SnGe2Si3N8 (Pm, no. 6) was studied in PBE+D3(BJ), where its mh* (harmonic average over directions) equals 1.873 m₀. ordered W0.5Mo0.5 (Cmmm, no. 65) was studied in SevenNet-l3i5 (machine-learned potential), where its average volume per atom equals 16 Å³/atom. In the lab, CsBr (Pm-3m) at ambient pressure shows a band gap of 7.3 eV. B2 caesium bromide (at 1.5 GPa) was studied in GW (G0W0 from LDA), where its computed band-gap energy equals 6.7 eV. Within PBEsol, Cr6AlSiC4 (P-6m2) is found to have a magnetic moment of 0.3 μ_B/atom. Within optB86b-vdW, Hf2Ti3C2N3 (I4/mmm, no. 139) (+1.6% (001) biaxial strain) is found to have an average DOS within approximately ±0.2 eV of the Fermi level of 0.370 states/eV per atom, an E_strained − E_unstrained of 9.361 meV atom⁻¹ and an average in-plane normal stress (+ tensile, − compressive) of 8.827 GPa. Within PET-OMAD-S (machine-learned potential), Ir2Pd (I4/mmm) (-1% uniaxial strain along [001]) is found to have an E_strained − E_unstrained of 1.349 meV atom⁻¹ and a σ (uniaxial, tension positive) of -3.050 GPa. Within vdW-DF-C09, intermetallic IrNi2Cu2 (I4/mmm, no. 139) (remark: doubtful: it includes the strain energy of another functional's geometry) is found to have a heat of formation of 0.2 eV per atom. yttrium indium nitride (YInN2) (R-3m, no. 166) was studied in SCAN, where its mh* (harmonic average over directions) equals 0.630 m₀. Within PBEsol, K2TaNbO6 (Amm2) is found to have an average volume per atom of 13 Å³/atom. AsNiO3 (R-3c) was studied in revPBE (remark: not the ground state), where its heat of formation equals -0.5 eV per atom. Within PBE+U, CrNa2P2O8 (Pba2, no. 32) is found to have a heat of formation of -2.5 eV per atom. Cd5Se4Te (I-4m2) was studied in r2SCAN (remark: doubtful: it includes the strain energy of another functional's geometry), where its heat of formation equals -0.7 eV per atom. MgCaPCl (R3m, no. 160) was studied in MACE-MPA-0+D3(BJ) (machine-learned potential) (remark: without LO-TO splitting), where its highest-frequency Γ mode without LO–TO splitting equals 331 1/cm. strontium ruthenium titanium oxide (Sr2RuTiO6) (P4/mmm, no. 123) was studied in PBEsol, where its average DOS within approximately ±0.2 eV of the Fermi level equals 0.362 states/eV per atom and its spin polarisation in the vicinity of the Fermi level equals 20.66 %. Within PET-OMAD-S (machine-learned potential), ordered InP0.6As0.4 (R3m, no. 160) is found to have an average volume per atom of 27 Å³/atom. Within PBE, niobium molybdenum selenide (NbMo2Se4) (C2/m, no. 12) (+3% uniaxial deformation along [001]) is found to have an average DOS within approximately ±0.2 eV of the Fermi level of 0.521 states/eV per atom, an E_strained − E_unstrained of 5.709 meV atom⁻¹ and a σ (uniaxial, tension positive) of 3.218 GPa. CuScO2 (copper scandium oxide) (P6_3/mmc, no. 194) (using the CuInO2 cell parameters) was studied in PBEsol, where its avg. NN distance rNN equals 1.933 angstrom and its average Sc-site bond length (6 nearest neighbors) equals 2.162 angstrom. Within PBEsol, Hf5C2N3 (I4/mmm, no. 139) (+2.4% uniaxial deformation along [001]) is found to have an average volume per atom of 12 Å³/atom. PbGeO2 (Cm, no. 8) (using the SnGeO2 cell parameters) was studied in rev-vdW-DF2, where its electron band mass equals 0.37 m₀. lead zirconium niobium oxide (Pb2ZrNbO6) (P4/mmm, no. 123) was studied in SevenNet-0 (machine-learned potential), where its average volume per atom equals 14 Å³/atom. A sheet of WReTe4 was studied in LDA (remark: doubtful: it includes the strain energy of another functional's geometry), where its heat of formation equals 0.1 eV per atom. hafnium zirconium titanium nitride (HfZr2TiN4) (C2/m, no. 12) (-1% uniaxial deformation along [001]) was studied in r2SCAN, where its average volume per atom equals 11 Å³/atom. intermetallic Nb2Ru3Co3 (P-4m2, no. 115) (-0.5% uniaxial deformation along [100]) was studied in PET-OMat-S (machine-learned potential), where its average volume per atom equals 14 Å³/atom. A 2D slab of ordered W0.5Mo0.5S2 (biaxial in-plane strain ε = +0.75%) was studied in PBE, where its conduction band minimum below the vacuum level equals 4.2 eV. CoPt3GeSi3 (Pm, no. 6) was studied in PET-OMat-S (machine-learned potential), where its average volume per atom equals 15 Å³/atom. In experiments on unstrained SiC (cubic, F-43m), the smallest direct gap is 6.0 eV (300 K). wurtzite carborundum (-1% (0001) biaxial strain) was studied in HSE06@PBE, where its computed minimum vertical band gap equals 5.217 eV. niobium molybdenum selenide (NbMoSe4) (P-6m2, no. 187) was studied in rev-vdW-DF2, where its computed band-gap energy equals 0.0 eV. Within PET-OMat-S (machine-learned potential), tantalum carbide (Ta3C2) (P6_3/mmc, no. 194) is found to have a lowest optical-branch frequency at the BZ center (negative for an imaginary mode) of -57.98 1/cm. Within r2SCAN, ordered Mg0.5Cd0.5Te (P3m1, no. 156) (+0.75% (0001) biaxial strain) is found to have a mh* (harmonic average over directions) of 0.421 m₀. Pb5Se4Te (C2/m) (at 0.5 GPa) was studied in r2SCAN, where its average volume per atom equals 30 Å³/atom. In experiments on LaAl2 (Fd-3m) at ambient pressure, the band gap is 0 eV (a metal, no gap). Within revPBE, cubic Laves phase LaAl2 (Fd-3m) (at 3 GPa) is found to have a computed band-gap energy of 0.0 eV. Within PBEsol, iron nickel boride (Fe3NiB4) (Imm2, no. 44) (-1.2% (010) biaxial strain) is found to have an a-axis lattice constant of 2.877 angstrom, a b of 2.949 angstrom, a unit cell dimension c of 14.49 angstrom, a calculated density of 7.281 g/cc, an avg. NN distance rNN of 1.934 angstrom and a distance from nickel to the closest atom in its first coordination shell of 2.067 angstrom.